DFT results

At the DFT-PBEsol level, tetragonal Ag2 O4 U1 (space group I4/mmm) (remark: doubtful) shows an average electronic part of the relative permittivity of 6.547 and a directionally averaged long-wavelength refractive index of 2.559. Experiment gives Al2Se3 (Cc) a volume of 24.63 Å³/atom (diffraction). According to DFT (LDA), orthorhombic aluminium selenide (space group Imm2) has a V/N of 23.6 Å^3/atom. According to HSEsol, monoclinic Nb1 Ni1 Pt1 (space group C2/c) ((001) in-plane biaxial strain of +3%) has a V/N of 14.5 Å^3/atom. At the MN12-SX level, K2Te (space group Fm-3m) (+4.5% uniaxial strain along [001], other dimensions held) shows a calculated E$_{g}$ of 2.08 eV. At the GFN1-xTB (tight binding) level, TaPt8 (space group I4/mmm) (+1.6% uniaxial strain along [100]) shows a strain energy E$_{s}$ of 0.810 meV atom⁻¹ and a uniaxial stress (tension positive) of 1.177 GPa. At the rVV10 level, tetragonal Be1 Mg1 Sb4 Sn2 (space group I$\bar{4}$2m) shows a V/N of 32.3 Å^3/atom. At the DFT-r2SCAN level, tetragonal Au8 Sc1 Ta1 (space group P4/m) shows a ΔE$_{f}$ of -0.31 eV per atom. At the PET-OMat-S (machine-learned potential) level, orthorhombic Cr1 Nb5 (space group Cmmm) (remark: without LO-TO splitting) shows a top zone-centre optical mode of 244 1/cm. According to DFT-r2SCAN, tetragonal Fr2 H4 Zn1 (space group I4/mmm) has a m$_{h}$* (harmonic average over directions) of 1.165 m₀. According to DFT-PBEsol, AlGeSb (space group R-3m) has a V/N of 27.4 Å^3/atom. At the r2SCAN+D3(BJ) level, tetragonal Ga2 Po1 Se4 (space group I4/m) shows a conduction-band effective mass of 0.26 m₀. At the DFT-r2SCAN level, rhombohedral magnesium germanium nitride (space group R$\bar{3}$m) ((10$\bar{1}$0) in-plane biaxial strain of -1.5%) shows a strain energy E$_{s}$ of 7.168 meV atom⁻¹ and a mean in-plane normal stress in the tension-positive convention of -7.838 GPa. At the HISS level, cubic Ir1 Mg1 Mn1 Zr1 (space group F$\bar{4}$3m) shows a calculated E$_{g}$ of 0.00 eV. At the DFT-PBEsol level, orthorhombic Cs1 I5 Mg1 Rb2 (space group Immm) shows an arithmetic mean of the Voigt and Reuss shear moduli of 5.21 GPa, a polycrystalline Young's modulus (Hill) of 13.77 GPa, a Hill-averaged Poisson ratio of 0.321, a longitudinal sound velocity v$_{l}$ (polycrystalline) of 2.235 km/s and a polycrystalline transverse sound velocity of 1.148 km/s. According to DFT-r2SCAN, rhombohedral F6 Pb1 Zn1 (space group R$\bar{3}$) (remark: without LO-TO splitting) has a top zone-centre optical mode of 545 1/cm. According to WC, hexagonal Al1 As1 H1 Na1 (space group P6$_{3}$mc) has a lowest Γ-point phonon frequency excluding acoustic modes (imaginary reported as negative) of 57.93 1/cm. According to DFT-HSE06, hexagonal C2 S1 Sc4 Zn1 (space group P$\bar{6}$m2) (remark: doubtful: it includes the strain energy of another functional's geometry) has a ΔE$_{f}$ of -0.97 eV per atom. Experimentally, unstrained V2CGe (MAX phase, P63/mmc) has a band gap of 0 eV (a metal, no gap). At the DFT-PBEsol level, V$_{2}$CGe MAX phase ([1$\bar{1}$00], [11$\bar{2}$0] shear strain component = +2.25%) shows a calculated E$_{g}$ of 0.00 eV. At the DFT-HSE06 level, VMoN (space group P4/nmm) (remark: without LO-TO splitting) shows a top zone-centre optical mode of 652 1/cm. At the PET-OMAD-S (machine-learned potential) level, Hf3VN4 (space group Pmm2) (remark: without LO-TO splitting) shows a top zone-centre optical mode of 678 1/cm. At the DFT-r2SCAN level, hexagonal Cd1 P1 Rb1 (space group P$\bar{6}$m2) shows a V/N of 30.3 Å^3/atom. According to DFT-PBEsol, orthorhombic Al3 Ga1 N5 Y1 (space group Imm2) ((100) in-plane biaxial strain of +1%) has a static relative permittivity of 10.9. According to PET-OMAD-S (machine-learned potential), trigonal Be1 H1 P1 Sr1 (space group P3m1) has a C$_{44}$ of 58.49 GPa, a Hill-averaged Poisson ratio of 0.189, a longitudinal sound velocity v$_{l}$ (polycrystalline) of 6.043 km/s, a polycrystalline transverse sound velocity of 3.743 km/s and an elastic Debye temperature θ$_{D}$ of 501.1 K. At the optB88-vdW level, FeCo2Sn4 (space group I4/mmm) shows an electronic density of states near the Fermi level (within about 0.2 eV) of 0.746 states/eV per atom, a spin polarization ratio near the Fermi energy of -15.49 % and a maximum site-projected spin moment of 1.656 μ_B. At the DFT-PBEsol level, tetragonal Mg1 Rh2 Ta1 (space group I4/mmm) shows a ΔE$_{f}$ of -0.55 eV per atom. According to DFT-r2SCAN, Zn2STe (space group R3m) (+1.8% shear strain between [0001] and [1-100]) has a lowest Γ-point phonon frequency excluding acoustic modes (imaginary reported as negative) of 36.86 1/cm. At the DFT-PBEsol level, orthorhombic Au3 Cu5 (space group Cmmm) (under 9 GPa pressure) (remark: without LO-TO splitting) shows a top zone-centre optical mode of 241 1/cm. According to DFT-r2SCAN, tetragonal Ga1 Mo1 Nb1 Sc1 (space group P4mm) has a V/N of 17.6 Å^3/atom. According to AM05, orthorhombic Cu1 In1 Sr1 Zn2 (space group Imm2) has a V/N of 20.7 Å^3/atom. Measurements on Na0.5Bi0.5TiO3 (rhombohedral perovskite, R3c) find a static permittivity of 150 (ceramic, 10 K, IR and THz spectroscopy). At the DFT-PBEsol level, tetragonal NBT (space group P4mm) (remark: doubtful: two programs disagree under PBEsol) shows a static relative permittivity of 50.9. At the DFT-HSE06 level, trigonal Ga3 In1 P4 (space group P3m1) (with the lattice vectors of InGa$_{3}$As$_{4}$) shows a calculated E$_{g}$ of 1.24 eV. At the MS2 level, tetragonal Mg3 O4 Zn1 (space group P4/mmm) (remark: doubtful: it includes the strain energy of another functional's geometry) shows an energy relative to the Pm$\bar{3}$m phase of 3.21 meV atom⁻¹.